{"compound": "L21 ScCu2In", "method": "PET-OMat-S (machine-learned potential)", "bulk modulus [GPa]": 96}
{"compound": "orthorhombic NaLaHf2O6", "space_group": "No. 38", "system": "initial space group Amm2", "method": "SevenNet-l3i5 (machine-learned potential)", "volume [Å³/atom]": 14.0}
{"compound": "gamma′-Fe3NiN", "system": "uniaxial strain ∥ [110]: +1.5%", "method": "MACE-MPA-0 (machine-learned potential)", "energy relative to the unstrained cell [meV/atom]": 1.703, "uniaxial stress, positive in tension [GPa]": 3.415}
{"compound": "cubic antiperovskite Ca3GeO", "method": "DFT (PBEsol)", "volume [Å³/atom]": 20.5, "expt.": "volume = 21.14 Å³/atom (diffraction)"}
{"compound": "monoclinic Sr4RhSbO8", "space_group": "No. 12", "method": "PET-MAD-S 1.6 (machine-learned potential)", "volume [Å³/atom]": 14.3}
{"compound": "wurtzite BeTe", "space_group": "No. 186", "system": "under biaxial strain of +0.75% in the (0001) plane", "method": "DFT (PBE)", "volume [Å³/atom]": 23.0}
{"compound": "GeBi2SeTe3", "space_group": "Imm2", "method": "DFT (PBEsol)", "remark": "doubtful: it includes the strain energy of another functional's geometry", "formation energy [eV/atom]": -0.09}
{"compound": "trigonal BeCdHgSe3", "space_group": "No. 156", "method": "DFT (PBEsol)", "remark": "doubtful: the gap is so narrow that the bands may be inverted", "hole mass (harmonic mean over directions) [m_e]": 0.081}
{"compound": "tetragonal BaSrTi2O6", "space_group": "No. 123", "system": "under biaxial strain of +1.2% in the (100) plane", "method": "revPBE", "volume [Å³/atom]": 13.0}
{"compound": "trigonal GaAl2P2Sb", "space_group": "No. 156", "system": "at the lattice parameters of GaAl2P2As", "method": "hybrid DFT (HSE06)", "calculated band gap [eV]": 0.67}
{"compound": "tetragonal LaLuAl2O6", "space_group": "No. 123", "system": "at a pressure of 1.5 GPa", "method": "DFT (PBEsol)", "volume [Å³/atom]": 10.1}
{"compound": "monoclinic MoSSe", "space_group": "No. 8", "method": "GFN1-xTB (tight binding)", "remark": "doubtful: it relaxed to a cell whose proportions differ from the given one's by over 8%", "calculated smallest direct gap [eV]": 0.948}
{"compound": "hexagonal Ti3Co3Ge2Si", "space_group": "No. 189", "system": "under biaxial strain of -0.5% in the (0001) plane", "method": "DFT (PBEsol)", "largest spin moment on one atom [μB]": 0.000, "energy relative to the unstrained cell [meV/atom]": 0.623, "mean in-plane stress, positive in tension [GPa]": -1.351}
{"compound": "tetragonal FePtNi6", "space_group": "No. 123", "method": "SevenNet-l3i5 (machine-learned potential)", "remark": "without LO-TO splitting", "highest zone-center phonon frequency [cm-1]": 277}
{"compound": "monoclinic VOF3", "space_group": "No. 14", "system": "under biaxial strain of -1.5% in the (010) plane", "method": "PET-OMat-S+D3(BJ) (machine-learned potential)", "volume [Å³/atom]": 13.6, "expt.": "unstrained VOF3 (P21/c): volume = 13.02 Å³/atom (183 K, diffraction)"}
{"compound": "CuSn5O6", "space_group": "P4mm", "method": "DFT (LDA)", "density of states within about 0.4 eV of the Fermi level [states/eV per atom]": 0.146}
{"compound": "half-Heusler TiPtGe", "space_group": "F-43m", "system": "+1.6% biaxial strain in the (001) plane", "method": "WC", "remark": "doubtful", "mean electron effective mass [m_e]": 0.52}
{"compound": "hexagonal ordered PdTe0.5Se0.5", "space_group": "No. 187", "method": "DFT (PBEsol)", "lattice constant a [Å]": 4.265, "lattice constant c [Å]": 17.77, "density [g/cm³]": 7.463, "mean distance to the nearest neighbour [Å]": 2.514, "shortest distance from Te to its first shell of neighbours [Å]": 2.463, "longest distance from Te to its first shell of neighbours [Å]": 2.606}
{"compound": "B2 AuLi", "method": "DFT (r2SCAN)", "remark": "doubtful", "mean Fermi velocity [10⁵ m/s]": 9.611}
{"compound": "trigonal Hf2ZrMoN4", "space_group": "No. 156", "system": "under biaxial strain of +1% in the (0001) plane", "method": "DFT (PBEsol)", "strain normal to the (0001) plane [%]": -0.742}
{"compound": "orthorhombic Co3NiSi8", "space_group": "No. 65", "system": "under biaxial strain of -4.5% in the (001) plane", "method": "DFT (PBE)", "calculated band gap [eV]": 0.00}
{"compound": "tetragonal ordered K0.6Na0.4Br", "space_group": "No. 139", "method": "DFT (PBE)", "bulk modulus [GPa]": 15}
{"compound": "monoclinic ordered Ga0.2In0.8As", "space_group": "No. 8", "method": "PET-OMAD-S (machine-learned potential)", "lowest optical phonon at the zone centre (negative if imaginary) [cm⁻¹]": 46.06}
{"compound": "hexagonal In2GaAlSe6", "space_group": "No. 187", "method": "PBEsol+D3", "remark": "without LO-TO splitting", "highest zone-center phonon frequency [cm-1]": 367}